compound, space group, system, functional, remark, result, experimental value
tetragonal CuCd2GaTe4 (110), #121, -, r²SCAN+rVV10, -, surface energy 0.4 J/m^2, -
orthorhombic In2Sn3Bi2, #58, -, "r²SCAN+rVV10, for the best-conducting or the mean polarisation", -, lowest plasmon energy for the most conductive or the average polarisation 13.22 eV, -
monoclinic Li3Cr2VO6, #12, -, r²SCAN+U, the magnetic order is undecided, net magnetization 0.3 Bohr magnetons per atom, -
trigonal InSiS3, #162, -, hybrid DFT (HSE06), -, calculated minimum direct band gap 2.93 eV, -
orthorhombic HoPt4, #74, -, DFT (r2SCAN), -, crystal density 18.51 g/cc; decomposition energy (negative if stable) 24 meV/atom; DOS at EF 0.64 per eV per atom, -
hexagonal AlTi4N3, #194, -, "r²SCAN+rVV10, for the best-conducting or the mean polarisation", above a zero of ε1 at 1.25 eV that is too damped to count, lowest plasmon energy for the most conductive or the average polarisation 13.62 eV, -
lacunar spinel AlMo4S8, #216, -, DFT-PBEsol, -, net magnetization 0.1 Bohr magnetons per atom, -
monoclinic ordered AgIn0.5Ga0.5O2 (111), #12, -, DFT (r2SCAN), -, IP 5.4 eV, -
CaLaFeSnO6, Pc, -, r²SCAN+U, -, r2SCAN+U BTE phonon MFP at 50% thermal conductivity accumulation at 300 K 49.5 nm; four-phonon scattering fraction for heat-carrying modes at 300 K from the Boltzmann transport equation with r2SCAN+U 6.7 %, -
CaAl2P2, P63/mmc, -, r²SCAN+rVV10, -, average volume per atom 21 Å³ per atom, -
monoclinic Fe9Co2, #12, "gap: HSE06, wavelength: 193, period: 100, width: 30, height: 150", "Meep, on r²SCAN", -, wire-grid PER at 193 nm 6.7 dB; TM transmittance of the wire-grid polarizer at 193 nm 22 %, -
stannite Cu2HgGeTe4, #121, -, "HSE06 with spin-orbit coupling where it matters, over all directions", -, conduction-band effective mass 0.17 m0, -
rhombohedral In6WO12, #148, -, the Bethe-Salpeter equation (on r²SCAN's bands), -, S1 exciton binding energy (BSE) 0.471 eV; energy of the first non-dark singlet exciton relative to the lowest singlet 193 meV, -
cubic PbHfO3, #221, -, G₀W₀@r²SCAN, -, hole Fermi-surface complexity factor from one-shot GW 4.2; hole mass mh at the G_0W_0 level (min. over directions) 1.11 m0; maximum directional hole effective mass (G₀W₀) 1.11 m0; assured hole complexity factor (G0W0) 3.0; assured G0W0 hole DOS effective mass 1.10 m0, -
wurtzite-kesterite Ag2ZnSiS4, -, -, TASK, -, calculated TASK band gap indirectness (E_dir − Eg) 0.11 eV, -
InO, I4/mmm, -, DD-r²SCANH with spin-orbit coupling, -, calculated Eg 2.2 eV, -
KPt2, Fd-3m, (311) surface, DFT (r2SCAN), -, surface energy 1.1 J/m^2, -
hexagonal Al3BC3, #194, -, DFT (r2SCAN), -, crystal density 2.67 g/cc; decomposition energy (negative if stable) 6 meV/atom; atomization energy per atom 5.90 eV atom⁻¹, Al3BC3 (phase not stated): density 2.58 g/cm³ (ceramic)
rutile SnO2, #136, temperature: 300, hybrid DFT (HSE06), -, c-axis κl at T = 300 K obtained by solving the BTE at the HSE06 level 61.22 W/m-K, "thermal conductivity 98 W/(m K) (along c, 300 K)"
monoclinic CuCdAlTe3, #8, -, HSEsol, -, static εr 10, -
Pb2MgO5, Cmcm, -, DFT (r2SCAN), -, bulk modulus K 117 GPa, -
hexagonal SnTaS2, #194, -, r²SCAN+rVV10, -, formation energy per atom -1.0 eV atom⁻¹, -
NbAsO5, C2/c, -, BSE on r²SCAN, -, oxygen K-edge XANES linear dichroic signal 2.16 Mb; E_CBM − E_peak for the first O K-edge XANES peak (BSE) 0.0 eV, -
SrYGa3O7, Cmm2, -, r²SCAN+rVV10, -, crystal density 5.07 g/cc; decomposition energy (negative if stable) 36 meV/atom; atomization energy per atom 5.66 eV atom⁻¹, -
Cu2S, P43212, -, r²SCAN+rVV10, -, formation energy per atom -0.2 eV atom⁻¹, "Cu2S (P21/c): formation enthalpy -19 kcal/mol (crystalline, from alpha sulfur)"
La2ON, R-3m, -, DFT (r2SCAN), -, formation energy per atom -2.4 eV atom⁻¹, -
hexagonal KZnAs, #194, -, r²SCAN+rVV10, -, net magnetization 0.0 Bohr magnetons per atom, -
VOCl, Pmmn, -, Boltzmann equation in r²SCAN+U+rVV10, without scattering by spins, r2SCAN+U BTE phonon thermal conductivity κph in the direction of poorest heat conduction at 300 K 1.58 W/m-K; highest-to-lowest directional LTC ratio at T = 300 K in r2SCAN+U with dispersion correction 14.91; average lattice thermal conductivity at 300 K from the Boltzmann transport equation with r2SCAN+U 15.28 W/m-K, -
tetragonal Ni4Si, #87, -, r²SCAN with the coupling to phonons, -, γ (r2SCAN) 11.45 mJ/(mol K²), -
tetragonal ordered ZnSe0.2S0.8, #82, -, hybrid DFT (HSE06), -, calculated Eg 3.1 eV, -
LiNbO3-type FeInO3, -, -, DFT (r2SCAN), -, largest atom-resolved magnetic moment 3.79 Bohr magnetons; μ0M 0.00 T; ferromagnetic stabilization energy relative to the lowest competing magnetic order -223 meV per magnetic atom, -
grossular (Ca3Al2Si3O12), -, -, DFT (r2SCAN), -, static εr 9, "static permittivity 8.53 (grossular, 298 K)"